LiBiO3 (R-3c) | HSE06@PBE | calculated band gap: 1.71 eV [experimental value: LiBiO3 (Pccn): optical gap = 1.8 eV (diffuse reflectance)]
SnAg₃P₇ (P2₁/m), biaxial ε_∥ = +1%, (001) plane | HSE06@PBE | calculated band gap: 1.19 eV
cubic SnCsCl₃ | hybrid DFT (HSE06) | calculated band gap: 1.36 eV [experimental value: band gap = 2.83 eV (cubic perovskite, powder, 300 K, UV-visible diffuse reflectance)]
wurtzite CdS, starting prototype: wurtzite | HSE06@PBE | calculated band gap: 2.04 eV [experimental value: band gap = 2.4 eV (greenockite)]
Nb₂CN (C2/m), biaxial ε_∥ = -3%, (001) plane | DFT (PBE) | calculated band gap: 0.00 eV
InAl2BP4 (R3m) | hybrid DFT (HSE06) | calculated band gap: 1.05 eV
Mg₄Sb₂O (I4/mmm) | HSE06@PBE | calculated band gap: 0.66 eV
MnFePtPd (Pmmm), at 10 GPa | DFT (PBEsol) | calculated band gap: 0.00 eV